DFT results

compound	space group	method	result	lab value
ScKSe2	R3m	r2SCAN	calculated density 3.502 g cm⁻³; mean NN distance 2.825 Å; lattice constant a 4.000 Å; length of lattice vector c 24.84 Å; mean distance between the potassium site and the 4 closest atoms 3.173 Å	-
rhombohedral Al1 Ba2 Mg3	R-3m	PBEsol	atomic volume 30.2 Å³ per atom	Al1 Ba2 Mg3 (P63/mmc): volume = 29.41 Å³/atom (293 K, diffraction)